rhombohedral Pb4S2SeTe (R-3m, No. 166), 20% unlike-species pairs, R-3m ordering by SevenNet-0 (machine-learned potential) -> enthalpy of formation -0.52 eV atom⁻¹
monoclinic GaSb3S3Te3 (Pm, No. 6), uniaxially strained by -1.5% along [010] by MS-B86bl -> calculated VBM–CBM gap 0.00 eV
hexagonal Al3Ga2PdMg3 (P-62m, No. 189) by DFT (r2SCAN) -> bulk modulus K 77 GPa
α-tetrathiafulvalene (C6H4S4) (P21/c, No. 14) by HSE06+D3(BJ) -> enthalpy of formation 0.14 eV atom⁻¹; vs observed: formation enthalpy = 290.8 kJ/mol (from the enthalpy of combustion)
orthorhombic carbon dioxide (CO2) (Pbcn, No. 60) by DFT (LDA) -> reciprocal of the direction-averaged inverse hole effective mass 2.585 m_e
VPSe (Immm) by PET-OMat-S (machine-learned potential) -> enthalpy of formation -0.61 eV atom⁻¹
cubic GaCo2Fe (Fm-3m, No. 225), at 6 gigapascals by DFT (LDA) -> D(E) averaged from about 0.2 eV below to about 0.2 eV above EF 0.524 states/eV per atom, Fermi velocity averaged over the Fermi surface 3.691 10⁵ m/s, spin polarization near the Fermi level -15.87 %, maximum site-projected spin moment 2.563 μB
CaLa2TiP4 (P2/m) by DFT-PBEsol -> D(E) averaged from about 0.2 eV below to about 0.2 eV above EF 0.228 states/eV per atom
Ir5CoAl4 (P4/mmm) by DFT-PBEsol -> a 2.971 Å, c lattice constant 14.98 Å, D_calc 14.17 g/cc, mean nearest-neighbour (NN) spacing 2.561 Å, shortest bond length from Al to its first coordination sphere 2.541 Å, maximum first-shell bond length around aluminum 3.037 Å
GdNbO4 (C2/c), +3% biaxial strain in the (001) plane, other dimensions held by DFT-PBEsol -> calculated VBM–CBM gap 3.12 eV; vs observed: unstrained GdNbO4 (monoclinic fergusonite, C2/c): band gap = 4.93 eV (powder, UV-vis diffuse reflectance)
Ta4AlSn (I422) by hybrid DFT (HSE06) -> calculated VBM–CBM gap 0.00 eV
AlSnO3 (P-31m) by AM05 -> effective mass of electrons 0.31 m_e
orthorhombic Pt5Pd3Nb (Imm2, No. 44) by MACE-MPA-0 (machine-learned potential) (remark: without LO-TO splitting) -> highest phonon wavenumber at q = 0 (without LO–TO splitting) 191 cm⁻¹
trigonal Cd3SnSTe3 (P3m1, No. 156) by Hartree-Fock -> calculated minimum direct energy gap 6.561 eV
tetragonal AgAlBa2O4 (P4/mmm, No. 123) by hybrid DFT (HSE06) -> average volume per atom 15.7 Å³/atom
orthorhombic GaRu2YC (Cmcm, No. 63) by DFT (r2SCAN) -> D(E) averaged from about 0.2 eV below to about 0.2 eV above EF 0.807 states/eV per atom
monoclinic Hf5ScN4 (C2/m, No. 12) by DFT-PBEsol -> average volume per atom 13.6 Å³/atom
monoclinic C2H6Hg2O6S2 (C2/c, No. 15), at 1.5 gigapascals by MS0 -> effective mass of electrons 0.65 m_e
hexagonal CdCaPH (P63mc, No. 186), (0001) biaxial strain, ε = -1% by r²SCAN-L -> average volume per atom 18.8 Å³/atom
orthorhombic NiAg2GeSe4 (Pmn21, No. 31) by DFT-PBEsol -> enthalpy of formation -0.12 eV atom⁻¹
S (P3221) by B3LYP -> calculated minimum direct energy gap 3.880 eV
tetragonal AgRaSCl (P4/nmm, No. 129) by hybrid DFT (HSE06) -> calculated minimum direct energy gap 2.326 eV, reciprocal of the direction-averaged inverse hole effective mass 1.445 m_e
monoclinic Al4CoTi2 (Cm, No. 8) by MS-PBEl (remark: doubtful: it includes the strain energy of another functional's geometry) -> enthalpy of formation -0.30 eV atom⁻¹
orthorhombic Ni2V3Ge3 (Cmcm, No. 63) by DFT-PBE -> enthalpy of formation -0.22 eV atom⁻¹